Computed values

As2BaPb2 in P-3m1 | DFT-PBEsol | formation enthalpy -0.42 eV per atom
In3N2P in P3m1 | DFT-r2SCAN | formation enthalpy -0.02 eV per atom
BrLiO3 in R3m | LAK (remark: doubtful: it includes the strain energy of another functional's geometry) | formation enthalpy -0.69 eV per atom; vs experiment: BrLiO3 (phase not stated): formation enthalpy = -356.4 kJ/mol (single crystal, 298 K)
HgMgSe2 in P3m1 | PET-OMat-S (machine-learned potential) | formation enthalpy -0.71 eV per atom
RuIrAgCu in P3m1 | DFT-PBEsol | formation enthalpy 0.18 eV per atom
BaCd3O4 in Pm-3m | DFT-PBEsol | formation enthalpy -1.31 eV per atom
NaHgF2 in R-3m | DFT (LDA) (remark: doubtful: it includes the strain energy of another functional's geometry) | formation enthalpy -1.89 eV per atom
Ba2ZnN2 in I4/mmm | TPSS | formation enthalpy -0.48 eV per atom
LaNi2Si2 in I4/mmm | DFT-PBE | formation enthalpy -0.77 eV per atom
Ba2ClN in R-3m | DFT-PBEsol | formation enthalpy -1.46 eV per atom
AlCMoTi in P63mc | MACE-MPA-0 (machine-learned potential) | formation enthalpy -0.52 eV per atom
MgPb2S2Se in P-3m1 | DFT-PBEsol | formation enthalpy -0.79 eV per atom
buetschliite (C2CaK2O6) | DFT-PBEsol | formation enthalpy -2.10 eV per atom
C2HfSi in P3m1 | MACE-MPA-0 (machine-learned potential) (remark: doubtful: it relaxed to a cell whose proportions differ from the given one's by over 8%) | formation enthalpy -0.08 eV per atom
NNaOSi in R3m | DFT-PBEsol | formation enthalpy -0.59 eV per atom
CsCl-type AgLi | LAK | formation enthalpy -0.11 eV per atom
YScIn2N4 in P4mm | DFT-PBE (remark: doubtful: it includes the strain energy of another functional's geometry) | formation enthalpy -0.91 eV per atom
Se4Tl3V in I-43m | DFT-PBEsol | formation enthalpy -0.48 eV per atom
CNb2Ti in P63/mmc | DFT-PBEsol | formation enthalpy -0.31 eV per atom
As2B2GaSb in I-4m2 | PET-OMat-S (machine-learned potential) | formation enthalpy 0.15 eV per atom
B2NP in Amm2 | PBE+D3(BJ) | formation enthalpy -0.35 eV per atom
ScAu4 in I4/m | DFT-PBEsol | formation enthalpy -0.59 eV per atom; vs experiment: formation enthalpy = -286.5 kJ/mol (high-temperature direct synthesis calorimetry)
N4NbV3 in P4/mmm | DFT-PBEsol | formation enthalpy -1.13 eV per atom
BaCd2Sb2 in P-3m1 | PET-OMAD-S (machine-learned potential) | formation enthalpy -0.53 eV per atom